DFT results

1. cubic K2SiF6 in Fm-3m: HSE06@PBE computed smallest direct gap 9.900 eV; vs lab value: optical gap 9.6 eV (powder, 7.3 K, exciton peak in synchrotron VUV luminescence excitation spectrum)
2. 2H beta-GaSe: HSE06@PBE computed smallest direct gap 1.723 eV; vs lab value: smallest direct gap 1.97 eV (powder, diffuse reflectance)
3. ordered Mg0.25Zn0.75O in Amm2: BLYP computed smallest direct gap 1.490 eV; vs lab value: Mg0.25Zn0.75O (alloy, P63mc): band gap 3.83 eV (film, optical absorption)
4. cuprite Cu2O: HSE06 hybrid DFT computed smallest direct gap 2.047 eV; vs lab value: band gap 2.1 eV (298 K)
5. ordered ZnS0.6Te0.4(100) surface in C2, 13.4-Å-thick slab: DFT (PBE) computed smallest direct gap 1.306 eV
6. ordered Ge0.5Si0.5O2(100) surface in P-42_1m, 8.7-Å-thick slab: HSE06@PBE computed smallest direct gap 4.647 eV
7. NaCl-type LuN(001) surface, 4.7-Å-thick slab: HSE06@PBE computed smallest direct gap 1.710 eV; vs lab value: bulk LuN (Fm-3m): smallest direct gap 1.6 eV (optical interband edge)
8. InGaAsBi(11-20) surface in R3m, 13.2-Å-thick slab: PBE0 computed smallest direct gap 1.274 eV
9. h-WO3(11-20) surface in P6/mmm, 12.3-Å-thick slab: DFT (PBE) computed smallest direct gap 0.639 eV; vs lab value: bulk WO3 (P21/c): smallest direct gap 3.5 eV (direct optical gap, photoelectrochemical)
10. Y2TeO6 in R-3, (10-11) surface, 19.5 Å film: HSE06@PBE computed smallest direct gap 4.791 eV
11. HgCd2STe2(010) surface in Imm2, 8.9-Å-thick slab: PBE0@PBE computed smallest direct gap 2.303 eV
12. SnZrS4 in P2/m: HSE06 hybrid DFT computed smallest direct gap 1.285 eV
13. ordered W0.5Mo0.5Te2 in Pmma, atomically thin sheet, 2-layer-thick film: HSE06@PBE computed smallest direct gap 1.506 eV
14. MgZnSe2 in P3m1, (11-20) surface, 6.1 Å film: HSE06 hybrid DFT computed smallest direct gap 3.531 eV
15. HfO2(100) surface in Pca2_1, 10.4-Å-thick slab: HSE06@PBE computed smallest direct gap 5.985 eV; vs lab value: bulk HfO2 (phase not stated): smallest direct gap 5.9 eV
16. GeSb2Te4 in R3m, atomically thin sheet, 2-layer-thick film: HSE06 hybrid DFT (remark: doubtful: the gap is so narrow that the bands may be crossed or inverted) computed smallest direct gap 0.143 eV